Calculated properties

r²SCAN predicts that LuMg<sub>6</sub>NaS<sub>8</sub> (No. 160) has a phonon thermal conductivity κ<sub>ph</sub> in the direction where it is highest, from the Boltzmann equation with r2SCAN at room temperature of 11.01 W/m·K.
r²SCAN predicts that Bi<sub>2</sub>CaPd<sub>2</sub>Ti (No. 122) (temperature: 300) has a phonon thermal conductivity κ<sub>ph</sub> in the direction where it is highest, from the Boltzmann equation with r2SCAN at room temperature of 3.50 W/m·K, a direction-averaged phonon thermal conductivity of the isotopically pure crystal at room temperature from the Boltzmann transport equation with r2SCAN of 3.42 W/m·K, a τ<sub>4ph</sub>⁻¹/τ<sub>tot</sub>⁻¹ for heat-carrying modes (r2SCAN-BTE, T = 300 K) of 6.0 %, a Λ<sub>50</sub> at room temperature (phonon BTE, r2SCAN) of 59.1 nm, a phononic thermal conductivity κ<sub>ph</sub> parallel to the crystallographic a axis at room temperature from the BTE at the r2SCAN level of 3.50 W/m·K and a lattice thermal conductivity along the b axis at room temperature (BTE, r2SCAN) of 3.50 W/m·K.
r²SCAN+rVV10 gives As<sub>3</sub>Ge<sub>4</sub>Os<sub>3</sub> (No. 229) (temperature: 300) a phonon thermal conductivity κ<sub>ph</sub> in the direction where it is highest, from the Boltzmann equation with r2SCAN at room temperature of 13.43 W/m·K, a direction-averaged phonon thermal conductivity of the isotopically pure crystal at room temperature from the Boltzmann transport equation with r2SCAN of 15.45 W/m·K, a τ<sub>4ph</sub>⁻¹/τ<sub>tot</sub>⁻¹ for heat-carrying modes (r2SCAN-BTE, T = 300 K) of 2.9 %, a Λ<sub>50</sub> at room temperature (phonon BTE, r2SCAN) of 67.0 nm, a phononic thermal conductivity κ<sub>ph</sub> parallel to the crystallographic a axis at room temperature from the BTE at the r2SCAN level of 13.43 W/m·K and a lattice thermal conductivity along the b axis at room temperature (BTE, r2SCAN) of 13.43 W/m·K.
r²SCAN gives Co<sub>4</sub>CuNb<sub>3</sub>Sn<sub>5</sub>Zr<sub>2</sub> (No. 119) (temperature: 300) a phonon thermal conductivity κ<sub>ph</sub> in the direction where it is highest, from the Boltzmann equation with r2SCAN at room temperature of 14.92 W/m·K, a direction-averaged phonon thermal conductivity of the isotopically pure crystal at room temperature from the Boltzmann transport equation with r2SCAN of 12.90 W/m·K, a τ<sub>4ph</sub>⁻¹/τ<sub>tot</sub>⁻¹ for heat-carrying modes (r2SCAN-BTE, T = 300 K) of 3.1 %, a Λ<sub>50</sub> at room temperature (phonon BTE, r2SCAN) of 46.2 nm, a phononic thermal conductivity κ<sub>ph</sub> parallel to the crystallographic a axis at room temperature from the BTE at the r2SCAN level of 14.92 W/m·K and a lattice thermal conductivity along the b axis at room temperature (BTE, r2SCAN) of 14.92 W/m·K.
r²SCAN+rVV10 predicts that AgInTe<sub>2</sub> (No. 122) (temperature: 300) has a phonon thermal conductivity κ<sub>ph</sub> in the direction where it is highest, from the Boltzmann equation with r2SCAN at room temperature of 1.68 W/m·K, a direction-averaged phonon thermal conductivity of the isotopically pure crystal at room temperature from the Boltzmann transport equation with r2SCAN of 1.59 W/m·K, a τ<sub>4ph</sub>⁻¹/τ<sub>tot</sub>⁻¹ for heat-carrying modes (r2SCAN-BTE, T = 300 K) of 35.0 %, a Λ<sub>50</sub> at room temperature (phonon BTE, r2SCAN) of 91.2 nm, a phononic thermal conductivity κ<sub>ph</sub> parallel to the crystallographic a axis at room temperature from the BTE at the r2SCAN level of 1.54 W/m·K and a lattice thermal conductivity along the b axis at room temperature (BTE, r2SCAN) of 1.54 W/m·K. When AgInTe2 (I-42d) is measured, the thermal conductivity is 1.55 W/(m K) (chalcopyrite).
r²SCAN gives CuGaGeTe4 (I-4) (temperature: 300) a phonon thermal conductivity κ<sub>ph</sub> in the direction where it is highest, from the Boltzmann equation with r2SCAN at room temperature of 5.67 W/m·K, a direction-averaged phonon thermal conductivity of the isotopically pure crystal at room temperature from the Boltzmann transport equation with r2SCAN of 4.91 W/m·K, a τ<sub>4ph</sub>⁻¹/τ<sub>tot</sub>⁻¹ for heat-carrying modes (r2SCAN-BTE, T = 300 K) of 9.2 %, a Λ<sub>50</sub> at room temperature (phonon BTE, r2SCAN) of 88.9 nm, a phononic thermal conductivity κ<sub>ph</sub> parallel to the crystallographic a axis at room temperature from the BTE at the r2SCAN level of 4.38 W/m·K and a lattice thermal conductivity along the b axis at room temperature (BTE, r2SCAN) of 4.38 W/m·K.
r²SCAN+rVV10 gives Cu3VSe4 (P-43m) (temperature: 300, grain: 50) a phonon thermal conductivity κ<sub>ph</sub> in the direction where it is highest, from the Boltzmann equation with r2SCAN at room temperature of 7.74 W/m·K, a direction-averaged phonon thermal conductivity of the isotopically pure crystal at room temperature from the Boltzmann transport equation with r2SCAN of 7.93 W/m·K, a τ<sub>4ph</sub>⁻¹/τ<sub>tot</sub>⁻¹ for heat-carrying modes (r2SCAN-BTE, T = 300 K) of 13.4 %, a Λ<sub>50</sub> at room temperature (phonon BTE, r2SCAN) of 129.3 nm, a phononic thermal conductivity κ<sub>ph</sub> parallel to the crystallographic a axis at room temperature from the BTE at the r2SCAN level of 7.74 W/m·K and a lattice thermal conductivity along the b axis at room temperature (BTE, r2SCAN) of 7.74 W/m·K. Measurements on it find a thermal conductivity of 7.07 W/(m K) (polycrystal, 99% dense, 323 K, less the electrons' part, laser flash with Dulong-Petit heat capacity).
r²SCAN predicts that HoIrOs<sub>3</sub>P<sub>12</sub> (No. 148) (temperature: 300) (remark: without scattering by electrons) has a phonon thermal conductivity κ<sub>ph</sub> in the direction where it is highest, from the Boltzmann equation with r2SCAN at room temperature of 4.02 W/m·K, a direction-averaged phonon thermal conductivity of the isotopically pure crystal at room temperature from the Boltzmann transport equation with r2SCAN of 4.07 W/m·K, a phononic thermal conductivity κ<sub>ph</sub> parallel to the crystallographic a axis at room temperature from the BTE at the r2SCAN level of 3.96 W/m·K, a lattice thermal conductivity along the b axis at room temperature (BTE, r2SCAN) of 3.96 W/m·K and a lattice contribution to the c-axis thermal conductivity at room temperature from Boltzmann transport theory at the r2SCAN level of 4.02 W/m·K.
r²SCAN predicts that Ca<sub>3</sub>Ce<sub>3</sub>La<sub>7</sub>N<sub>13</sub> (No. 8) has a phonon thermal conductivity κ<sub>ph</sub> in the direction where it is highest, from the Boltzmann equation with r2SCAN at room temperature of 2.59 W/m·K.
r²SCAN+rVV10 predicts that GeHg<sub>2</sub>Te<sub>4</sub> (No. 82) (temperature: 300) has a phonon thermal conductivity κ<sub>ph</sub> in the direction where it is highest, from the Boltzmann equation with r2SCAN at room temperature of 1.25 W/m·K, a direction-averaged phonon thermal conductivity of the isotopically pure crystal at room temperature from the Boltzmann transport equation with r2SCAN of 1.11 W/m·K, a τ<sub>4ph</sub>⁻¹/τ<sub>tot</sub>⁻¹ for heat-carrying modes (r2SCAN-BTE, T = 300 K) of 17.1 %, a Λ<sub>50</sub> at room temperature (phonon BTE, r2SCAN) of 58.4 nm, a phononic thermal conductivity κ<sub>ph</sub> parallel to the crystallographic a axis at room temperature from the BTE at the r2SCAN level of 1.25 W/m·K and a lattice thermal conductivity along the b axis at room temperature (BTE, r2SCAN) of 1.25 W/m·K. Measurements on GeHg2Te4 (I-4) find a thermal conductivity of 1 W/(m K) (polycrystal, 323 K, less the electrons' part).
r²SCAN+rVV10 gives GaInTe<sub>5</sub> (No. 82) (temperature: 300) a phonon thermal conductivity κ<sub>ph</sub> in the direction where it is highest, from the Boltzmann equation with r2SCAN at room temperature of 2.96 W/m·K, a direction-averaged phonon thermal conductivity of the isotopically pure crystal at room temperature from the Boltzmann transport equation with r2SCAN of 2.41 W/m·K, a τ<sub>4ph</sub>⁻¹/τ<sub>tot</sub>⁻¹ for heat-carrying modes (r2SCAN-BTE, T = 300 K) of 8.8 %, a Λ<sub>50</sub> at room temperature (phonon BTE, r2SCAN) of 63.0 nm, a phononic thermal conductivity κ<sub>ph</sub> parallel to the crystallographic a axis at room temperature from the BTE at the r2SCAN level of 2.10 W/m·K and a lattice thermal conductivity along the b axis at room temperature (BTE, r2SCAN) of 2.10 W/m·K.
r²SCAN+D4 predicts that AsGeSi<sub>2</sub> (No. 166) (temperature: 300) has a phonon thermal conductivity κ<sub>ph</sub> in the direction where it is highest, from the Boltzmann equation with r2SCAN at room temperature of 55.11 W/m·K, a direction-averaged phonon thermal conductivity of the isotopically pure crystal at room temperature from the Boltzmann transport equation with r2SCAN of 41.77 W/m·K, a τ<sub>4ph</sub>⁻¹/τ<sub>tot</sub>⁻¹ for heat-carrying modes (r2SCAN-BTE, T = 300 K) of 7.7 %, a Λ<sub>50</sub> at room temperature (phonon BTE, r2SCAN) of 144.6 nm, a phononic thermal conductivity κ<sub>ph</sub> parallel to the crystallographic a axis at room temperature from the BTE at the r2SCAN level of 55.11 W/m·K and a lattice thermal conductivity along the b axis at room temperature (BTE, r2SCAN) of 55.11 W/m·K.
r²SCAN gives Be<sub>2</sub>MgO<sub>3</sub> (No. 60) a phonon thermal conductivity κ<sub>ph</sub> in the direction where it is highest, from the Boltzmann equation with r2SCAN at room temperature of 17.67 W/m·K.
r²SCAN predicts that rock-salt CaO (Fm-3m) (temperature: 300, grain: 20) has a phonon thermal conductivity κ<sub>ph</sub> in the direction where it is highest, from the Boltzmann equation with r2SCAN at room temperature of 28.21 W/m·K, a direction-averaged phonon thermal conductivity of the isotopically pure crystal at room temperature from the Boltzmann transport equation with r2SCAN of 29.43 W/m·K, a τ<sub>4ph</sub>⁻¹/τ<sub>tot</sub>⁻¹ for heat-carrying modes (r2SCAN-BTE, T = 300 K) of 10.4 %, a Λ<sub>50</sub> at room temperature (phonon BTE, r2SCAN) of 33.6 nm, a phononic thermal conductivity κ<sub>ph</sub> parallel to the crystallographic a axis at room temperature from the BTE at the r2SCAN level of 28.21 W/m·K and a lattice thermal conductivity along the b axis at room temperature (BTE, r2SCAN) of 28.21 W/m·K. When it is measured, the thermal conductivity is 14 W/(m K) (ceramic, pore-free).
r²SCAN gives InMg<sub>2</sub>N<sub>4</sub>Sb (No. 121) (temperature: 300) a phonon thermal conductivity κ<sub>ph</sub> in the direction where it is highest, from the Boltzmann equation with r2SCAN at room temperature of 66.44 W/m·K, a direction-averaged phonon thermal conductivity of the isotopically pure crystal at room temperature from the Boltzmann transport equation with r2SCAN of 62.12 W/m·K, a τ<sub>4ph</sub>⁻¹/τ<sub>tot</sub>⁻¹ for heat-carrying modes (r2SCAN-BTE, T = 300 K) of 3.9 %, a Λ<sub>50</sub> at room temperature (phonon BTE, r2SCAN) of 257.9 nm, a phononic thermal conductivity κ<sub>ph</sub> parallel to the crystallographic a axis at room temperature from the BTE at the r2SCAN level of 66.44 W/m·K and a lattice thermal conductivity along the b axis at room temperature (BTE, r2SCAN) of 66.44 W/m·K.
r²SCAN gives CdCs<sub>4</sub>Ga<sub>12</sub>P<sub>4</sub>Sb<sub>6</sub> (No. 148) a phonon thermal conductivity κ<sub>ph</sub> in the direction where it is highest, from the Boltzmann equation with r2SCAN at room temperature of 1.45 W/m·K.
r²SCAN predicts that Mg2SiO4 (Fd-3m) (temperature: 300) has a phonon thermal conductivity κ<sub>ph</sub> in the direction where it is highest, from the Boltzmann equation with r2SCAN at room temperature of 33.36 W/m·K, a direction-averaged phonon thermal conductivity of the isotopically pure crystal at room temperature from the Boltzmann transport equation with r2SCAN of 34.63 W/m·K, a τ<sub>4ph</sub>⁻¹/τ<sub>tot</sub>⁻¹ for heat-carrying modes (r2SCAN-BTE, T = 300 K) of 3.4 %, a Λ<sub>50</sub> at room temperature (phonon BTE, r2SCAN) of 61.9 nm, a phononic thermal conductivity κ<sub>ph</sub> parallel to the crystallographic a axis at room temperature from the BTE at the r2SCAN level of 33.36 W/m·K and a lattice thermal conductivity along the b axis at room temperature (BTE, r2SCAN) of 33.36 W/m·K. Experiment gives Mg2SiO4 (forsterite, Pnma) a thermal conductivity of 5.573 W/(m K).
r²SCAN predicts that CdSTeZn (No. 9) has a phonon thermal conductivity κ<sub>ph</sub> in the direction where it is highest, from the Boltzmann equation with r2SCAN at room temperature of 6.48 W/m·K.
r²SCAN predicts that MgO<sub>4</sub>Sb<sub>2</sub> (No. 135) (temperature: 300) has a phonon thermal conductivity κ<sub>ph</sub> in the direction where it is highest, from the Boltzmann equation with r2SCAN at room temperature of 6.45 W/m·K, a direction-averaged phonon thermal conductivity of the isotopically pure crystal at room temperature from the Boltzmann transport equation with r2SCAN of 4.58 W/m·K, a τ<sub>4ph</sub>⁻¹/τ<sub>tot</sub>⁻¹ for heat-carrying modes (r2SCAN-BTE, T = 300 K) of 16.1 %, a Λ<sub>50</sub> at room temperature (phonon BTE, r2SCAN) of 29.6 nm, a phononic thermal conductivity κ<sub>ph</sub> parallel to the crystallographic a axis at room temperature from the BTE at the r2SCAN level of 3.54 W/m·K and a lattice thermal conductivity along the b axis at room temperature (BTE, r2SCAN) of 3.54 W/m·K.
r²SCAN+rVV10 predicts that AuCd<sub>2</sub>GaTe<sub>4</sub> (No. 121) (temperature: 300) has a phonon thermal conductivity κ<sub>ph</sub> in the direction where it is highest, from the Boltzmann equation with r2SCAN at room temperature of 0.61 W/m·K, a direction-averaged phonon thermal conductivity of the isotopically pure crystal at room temperature from the Boltzmann transport equation with r2SCAN of 0.60 W/m·K, a τ<sub>4ph</sub>⁻¹/τ<sub>tot</sub>⁻¹ for heat-carrying modes (r2SCAN-BTE, T = 300 K) of 37.3 %, a Λ<sub>50</sub> at room temperature (phonon BTE, r2SCAN) of 8.4 nm, a phononic thermal conductivity κ<sub>ph</sub> parallel to the crystallographic a axis at room temperature from the BTE at the r2SCAN level of 0.61 W/m·K and a lattice thermal conductivity along the b axis at room temperature (BTE, r2SCAN) of 0.61 W/m·K.
r²SCAN gives SnGe2O6 (P42/mnm) (temperature: 300, grain: 20) a phonon thermal conductivity κ<sub>ph</sub> in the direction where it is highest, from the Boltzmann equation with r2SCAN at room temperature of 28.01 W/m·K, a direction-averaged phonon thermal conductivity of the isotopically pure crystal at room temperature from the Boltzmann transport equation with r2SCAN of 25.61 W/m·K, a τ<sub>4ph</sub>⁻¹/τ<sub>tot</sub>⁻¹ for heat-carrying modes (r2SCAN-BTE, T = 300 K) of 2.3 %, a Λ<sub>50</sub> at room temperature (phonon BTE, r2SCAN) of 64.3 nm, a phononic thermal conductivity κ<sub>ph</sub> parallel to the crystallographic a axis at room temperature from the BTE at the r2SCAN level of 22.69 W/m·K and a lattice thermal conductivity along the b axis at room temperature (BTE, r2SCAN) of 22.69 W/m·K.
r²SCAN+rVV10 gives B1 AlN a phonon thermal conductivity κ<sub>ph</sub> in the direction where it is highest, from the Boltzmann equation with r2SCAN at room temperature of 79.52 W/m·K.
r²SCAN gives Cd<sub>3</sub>Cu<sub>6</sub>Sb<sub>4</sub>Se<sub>12</sub> (No. 146) (temperature: 300) a phonon thermal conductivity κ<sub>ph</sub> in the direction where it is highest, from the Boltzmann equation with r2SCAN at room temperature of 1.82 W/m·K, a direction-averaged phonon thermal conductivity of the isotopically pure crystal at room temperature from the Boltzmann transport equation with r2SCAN of 1.81 W/m·K, a τ<sub>4ph</sub>⁻¹/τ<sub>tot</sub>⁻¹ for heat-carrying modes (r2SCAN-BTE, T = 300 K) of 13.2 %, a Λ<sub>50</sub> at room temperature (phonon BTE, r2SCAN) of 94.5 nm, a phononic thermal conductivity κ<sub>ph</sub> parallel to the crystallographic a axis at room temperature from the BTE at the r2SCAN level of 1.82 W/m·K and a lattice thermal conductivity along the b axis at room temperature (BTE, r2SCAN) of 1.82 W/m·K.
r²SCAN predicts that orthorhombic GeMgN<sub>2</sub> (No. 33) (temperature: 300) has a phonon thermal conductivity κ<sub>ph</sub> in the direction where it is highest, from the Boltzmann equation with r2SCAN at room temperature of 67.65 W/m·K, a direction-averaged phonon thermal conductivity of the isotopically pure crystal at room temperature from the Boltzmann transport equation with r2SCAN of 72.23 W/m·K, a τ<sub>4ph</sub>⁻¹/τ<sub>tot</sub>⁻¹ for heat-carrying modes (r2SCAN-BTE, T = 300 K) of 1.9 %, a Λ<sub>50</sub> at room temperature (phonon BTE, r2SCAN) of 280.3 nm, a phononic thermal conductivity κ<sub>ph</sub> parallel to the crystallographic a axis at room temperature from the BTE at the r2SCAN level of 62.60 W/m·K and a lattice thermal conductivity along the b axis at room temperature (BTE, r2SCAN) of 66.10 W/m·K.